Calculated properties

crystal  symmetry  case  experimental value  method  remark  result
NiPtSi2  Pmc2_1  -  -  GGA-PBEsol  -  density of states N(E) averaged over approximately EF ± 0.2 eV 0.230 states/eV per atom
Ir2NiRuSi8  P2/m  -  -  GGA-PBE  -  mean bond length at the Ir site for 8-fold coordination 2.470 angstrom
C5Hf4Ti  C2/m  point defect Mn_Hf (site 2 of 2), 1 in 12  -  r²SCAN  doubtful  density of states N(E) averaged over approximately EF ± 0.4 eV 0.134 states/eV per atom; net spin magnetization integrated over the cell 2.731 μ_B; maximum atom-resolved spin moment 2.806 μ_B
Ge2Ti  -  (001)-oriented film, about 11 Å thick, with Si for the outermost Ti  -  LDA  -  work function φ 4.84 eV
CoCuAl  I4mm  (100) surface, 5.7 Å film  -  r²SCAN  -  work function φ 4.44 eV
α-GeSe  Pnma  -  band gap 1.1 eV (orthorhombic, indirect)  HSE06  -  theoretical Eg 1.12 eV
SrCu2Sb2  P4/nmm  -  -  GGA-PBEsol  -  E_f -0.46 eV atom⁻¹
GaInO3  R3c  point defect Ge_In, 1 in 8  -  MACE-MPA-0 (machine-learned potential)  -  substitutional energy 0.52 eV
Mo3Se4  R-3m  2D slab, 2 layers  -  optB88-vdW  -  density of states N(E) averaged over approximately EF ± 0.2 eV 0.631 states/eV per atom
CdO  F-43m  (110) surface, 10.8 Å film  -  r²SCAN  -  electron affinity 5.18 eV
CoFe  P-6m2  -  CoFe (Pm-3m): volume 11.66 Å³/atom (diffraction)  MEAM (force field)  -  volume per atom 11.4 Å3/atom
As4SSe5  -  2D slab  -  HSE06  doubtful: it includes the strain energy of another functional's geometry  mixing energy relative to isostructural As2S3 and As2Se3 sheets 4.514 meV per atom